* wurtzite CdSe in P63mc, +2% uniaxial strain along [0001], other dimensions held: bond-order (force field) (remark: without LO-TO splitting) highest-frequency Γ mode without LO–TO splitting 222 1/cm
* MnVO4 in Cmmm: PET-OMat-S (machine-learned potential) (remark: without LO-TO splitting) highest-frequency Γ mode without LO–TO splitting 671 1/cm
* Hf4CO3 in Pmmm: MACE-MPA-0 (machine-learned potential) (remark: without LO-TO splitting) highest-frequency Γ mode without LO–TO splitting 523 1/cm
* TiBiFe2O6 in R3: CHGNet 0.3.0 (machine-learned potential) (remark: without LO-TO splitting) highest-frequency Γ mode without LO–TO splitting 587 1/cm
* Sn2HgSe3 in P-3m1: PET-OMat-S (machine-learned potential) (remark: without LO-TO splitting) highest-frequency Γ mode without LO–TO splitting 162 1/cm
* LiPb in Fd-3m: MACE-MPA-0 (machine-learned potential) (remark: without LO-TO splitting) highest-frequency Γ mode without LO–TO splitting 203 1/cm
* Zn4GeBr4 in P-43m: DFT-PBE (remark: without LO-TO splitting) highest-frequency Γ mode without LO–TO splitting 203 1/cm
* VFe2Hf in Fm-3m: DFT-PBEsol (remark: without LO-TO splitting) highest-frequency Γ mode without LO–TO splitting 221 1/cm
* ordered Nb0.5Ta0.5 in Pm-3m: DFT-PBE (remark: without LO-TO splitting) highest-frequency Γ mode without LO–TO splitting 189 1/cm
* fluorite-type cobalt disilicide in Fm-3m, -1.5% biaxial strain in the (111) plane, other dimensions held: GFN1-xTB (tight binding) (remark: without LO-TO splitting) highest-frequency Γ mode without LO–TO splitting 366 1/cm
* LaYSc2O6 in P4/mmm: MACE-MPA-0 (machine-learned potential) (remark: without LO-TO splitting) highest-frequency Γ mode without LO–TO splitting 796 1/cm
* ordered HgS0.5Se0.5 in P6_3mc: PET-MAD-S 1.6 (machine-learned potential) (remark: without LO-TO splitting) highest-frequency Γ mode without LO–TO splitting 246 1/cm
* Au2In6Bi in P-3m1: SevenNet-0 (machine-learned potential) (remark: without LO-TO splitting) highest-frequency Γ mode without LO–TO splitting 101 1/cm
* Li3Bi (lithium bismuthide) in Fm-3m, on the lattice of Li3Zn: DFT-PBE (remark: without LO-TO splitting) highest-frequency Γ mode without LO–TO splitting 368 1/cm
* wurtzite GaSb in P63mc: PET-OMat-S+D3(BJ) (machine-learned potential) (remark: without LO-TO splitting) highest-frequency Γ mode without LO–TO splitting 221 1/cm [measured: GaSb (F-43m): highest zone-centre phonon 226 cm⁻¹ (by Raman scattering, on a bulk sample)]
* rock-salt cadmium oxide: TPSS (remark: without LO-TO splitting) highest-frequency Γ mode without LO–TO splitting 262 1/cm [measured: highest zone-centre phonon 262 cm⁻¹ (rocksalt, infrared measurements)]
* Ca2PBr in P-6m2: DFT (LDA) (remark: without LO-TO splitting) highest-frequency Γ mode without LO–TO splitting 249 1/cm
* ordered MgS0.6Se0.2Te0.2 in R3m: PET-OMat-S (machine-learned potential) (remark: without LO-TO splitting) highest-frequency Γ mode without LO–TO splitting 379 1/cm
* Nb2Mo2O11 in R-3m: SevenNet-l3i5+D3(BJ) (machine-learned potential) (remark: without LO-TO splitting) highest-frequency Γ mode without LO–TO splitting 984 1/cm
* Fe2CoPt in Pmmm: SevenNet-0 (machine-learned potential) (remark: without LO-TO splitting) highest-frequency Γ mode without LO–TO splitting 278 1/cm
* ZnTiO3 (zinc metatitanate) in R-3c: SevenNet-0 (machine-learned potential) (remark: without LO-TO splitting) highest-frequency Γ mode without LO–TO splitting 720 1/cm
* ordered Ge0.25Si0.75 in P3m1, +1.6% uniaxial strain along [0001], other dimensions held: Tersoff (force field) (remark: without LO-TO splitting) highest-frequency Γ mode without LO–TO splitting 508 1/cm [measured: Ge0.25Si0.75 (diamond-type random alloy, Fd-3m): highest zone-centre phonon 502 cm⁻¹ (film, 300 K, Raman scattering)]
* ScTaO4 in P21/c: SevenNet-l3i5 (machine-learned potential) (remark: without LO-TO splitting) highest-frequency Γ mode without LO–TO splitting 822 1/cm
* rock-salt potassium fluoride, -1% uniaxial strain along [001]: PBE+D3(BJ) (remark: without LO-TO splitting) highest-frequency Γ mode without LO–TO splitting 199 1/cm [measured: unstrained KF (Fm-3m): highest zone-centre phonon 185.8 cm⁻¹]
* AgCuCl2 in R3m, at 1.5 GPa: PET-OMAD-S (machine-learned potential) (remark: without LO-TO splitting) highest-frequency Γ mode without LO–TO splitting 289 1/cm
* cubic diamond (carbon), -1.5% uniaxial strain along [110]: DFT-PBEsol (remark: without LO-TO splitting) highest-frequency Γ mode without LO–TO splitting 1344 1/cm [measured: unstrained C (diamond, Fd-3m): highest zone-centre phonon 1332 cm⁻¹ (single crystal, Raman)]
* KMgSb in P4/nmm: DFT-PBEsol (remark: without LO-TO splitting) highest-frequency Γ mode without LO–TO splitting 266 1/cm
* GeTe (germanium telluride), 2D sheet: DFT-PBEsol (remark: without LO-TO splitting) highest-frequency Γ mode without LO–TO splitting 196 1/cm
* Y2HfZrO7 in Cm: MACE-MPA-0 (machine-learned potential) (remark: without LO-TO splitting) highest-frequency Γ mode without LO–TO splitting 776 1/cm
* YVCu2Si4 in P4mm: PET-MAD-S 1.6 (machine-learned potential) (remark: without LO-TO splitting) highest-frequency Γ mode without LO–TO splitting 357 1/cm
* alpha-sodium hydroxide: DFT-PBE (remark: without LO-TO splitting) highest-frequency Γ mode without LO–TO splitting 3716 1/cm
* rock-salt hafnium nitride in Fm-3m: revPBE (remark: without LO-TO splitting) highest-frequency Γ mode without LO–TO splitting 469 1/cm